Computed values

With HSE06+D3(BJ), we obtain for TaRe3S4Se4 [P3m1] a near-Fermi-level density of states (DOS, window half-width ≈ 0.4 eV) of 0.402 states/eV per atom, a spin polarization around the Fermi energy of 46.96 % and a maximum spin magnetic moment on a single atom of 0.763 μB.
Calculations on La6Sn3O2 [I4/mmm] with r2SCAN+rVV10 yield a near-Fermi-level density of states (DOS, window half-width ≈ 0.4 eV) of 0.488 states/eV per atom.
With HSE06, we obtain for Cu3Si [P2/m] (on the lattice of Pt3Si) a near-Fermi-level density of states (DOS, window half-width ≈ 0.4 eV) of 0.281 states/eV per atom.
With HSE06, we obtain for MnRu2Sn [R-3m] (constrained to the MnRu2Ga lattice) a near-Fermi-level density of states (DOS, window half-width ≈ 0.4 eV) of 0.362 states/eV per atom and a maximum spin magnetic moment on a single atom of 3.847 μB. In experiments on unstrained MnRu2Sn (Fm-3m), the ordered moment is 3.4 μB (for Mn, 15 K, neutron powder diffraction).
With HISS, we obtain for NbMoV4 [I-4m2] a near-Fermi-level density of states (DOS, window half-width ≈ 0.4 eV) of 0.347 states/eV per atom, a highest Gamma-point phonon wavenumber of the calculated cell of 411.5 cm-1 and a NbV2–MoV2 mixing energy (Fd-3m endmembers as reference) of -56.25 meV atom⁻¹.
Calculations on Y2ZrN3 [C2/m] with PBEsol yield a near-Fermi-level density of states (DOS, window half-width ≈ 0.4 eV) of 0.188 states/eV per atom.
With SOGGA, we obtain for Ta3Sn [Cmmm] a near-Fermi-level density of states (DOS, window half-width ≈ 0.4 eV) of 0.694 states/eV per atom.
Calculations on Ta9Sn2Pb [C2/m] (-1.2% equibiaxial strain in (100)) with r2SCAN yield a near-Fermi-level density of states (DOS, window half-width ≈ 0.4 eV) of 0.674 states/eV per atom, an elastic strain energy of 3.490 meV atom⁻¹ and a ⟨σ∥⟩ (tension positive) of -2.413 GPa.
With HSE06, we obtain for RhAu [Fddd] a near-Fermi-level density of states (DOS, window half-width ≈ 0.4 eV) of 0.478 states/eV per atom, a spin polarization around the Fermi energy of -53.33 % and a maximum spin magnetic moment on a single atom of 1.216 μB.
With OFR2, we obtain for WC-type NbN a near-Fermi-level density of states (DOS, window half-width ≈ 0.4 eV) of 0.140 states/eV per atom.
Calculations on TaNb5AsBi5 [Imm2] with HSE06 yield a near-Fermi-level density of states (DOS, window half-width ≈ 0.4 eV) of 0.295 states/eV per atom.
Calculations on Au4SnSb [P4mm] with TPSS yield a near-Fermi-level density of states (DOS, window half-width ≈ 0.4 eV) of 0.327 states/eV per atom.